DFT results

[r²SCAN] Fe1 Ge1 Hf1 in I4/mmm: mean spins with what they induce (Fe) = 2.57 μB
[r²SCAN + spin-orbit coupling] cesium hafnium chloride in Fm-3m: r2SCAN gap with the coupling = 4.52 eV; vs expt.: optical gap 5.6 eV (powder, photoluminescence excitation maximum of the intrinsic 375 nm emission)
[r²SCAN] F12 K1 Sc3 Tl2 in R-3m: energy above hull = 16 meV/atom, cohesive energy = 5.16 eV/atom, density = 4.31 g/cm³, formation energy with spin-orbit coupling = -3.602 eV/atom
[r²SCAN+rVV10] C4H14CoN2O6P2 in C2/c: shear modulus = 6.4 GPa, Young's modulus = 17.6 GPa, Poisson ratio = 0.37, density = 1.92 g/cm³, hydrostatic bulk modulus = 21.0 GPa, universal anisotropy index = 6.1
[r²SCAN] Sr2CaAu4Zn3 in P-4m2: computed band gap = 0.0 eV
[r²SCAN+rVV10 shifted to the HSE06 gap] Ag1 Bi2 Cl8 in P-1: refractive index at 589 nm (at 61° from b) = 1.61, refractive index at 589 nm (at 53° from a) = 1.98, refractive index at 589 nm (at 8° from c) = 2.33
[r²SCAN] FrCuZrS3 in Cmcm: energy above hull = 0.0 meV/atom, density = 5.29 g/cm³, formation energy with spin-orbit coupling = -1.472 eV/atom
[r²SCAN+rVV10 shifted to the HSE06 gap] C13H15Cl2NO in P2_1: refractive index at long wavelengths = 1.71, electronic permittivity = 2.92, refractive index at 589 nm = 1.74, birefringence at long wavelengths = 0.073, birefringence at 589 nm = 0.082, Abbe number = 35
[r²SCAN] ordered RuGa0.5Al0.5 in P4/mmm: field gradient Vzz (Ru) = -1.66 ×10²¹ V/m², field gradient's asymmetry (Ru) = 0.72, quadrupole coupling size (Ru) = 18.4 MHz, highest NQR line (Ru) = 5.11 MHz, field gradient Vzz (Ga) = 1.00 ×10²¹ V/m², field gradient's asymmetry (Ga) = 0.00
[r²SCAN] Al3 Ca1 Ni2 in Cmcm (remark: metallic, and in good metals electrons carry most of the heat): bulk over shear modulus = 1.92, longitudinal sound speed = 6.22 km/s, transverse sound speed = 3.45 km/s, mean sound speed = 3.84 km/s, Debye temperature = 449 K, minimum lattice thermal conductivity = 1.1 W/(m K)
[HSE06] Ba5Ca2Ta3O15 in I4/m: computed gap of one spin = 5.12 eV
[r²SCAN] ordered Ba0.5Ca0.5MgSn in P-3m1: field gradient Vzz (Sn) = 0.86 ×10²¹ V/m², field gradient's asymmetry (Sn) = 0.00
[r²SCAN+rVV10] Pm3 Rb4 S8 Tm1 in R-3m: electron mass (in the ab plane) = 0.58 m_e, electron mass (along c) = 0.80 m_e
[r²SCAN] B6 Ta1 Y2 in P6/mmm: elastic constant (C11) = 414 GPa, elastic constant (C12) = 61.3 GPa, elastic constant (C13) = 120 GPa, elastic constant (C33) = 380 GPa, elastic constant (C44) = 212 GPa
[r²SCAN] Cr1 Rh1 V4 in Cmmm: nearest neighbours (V–V) = 2.55 Å, nearest neighbours (V–Cr) = 2.56 Å, nearest neighbours (V–Rh) = 2.56 Å
[r²SCAN] wurtzite boron phosphide: bulk over shear modulus = 0.97, longitudinal sound speed = 11.6 km/s, transverse sound speed = 7.66 km/s, mean sound speed = 8.39 km/s, Debye temperature = 1101 K, minimum lattice thermal conductivity = 2.9 W/(m K); vs expt.: BP (F-43m): Debye temperature 985 K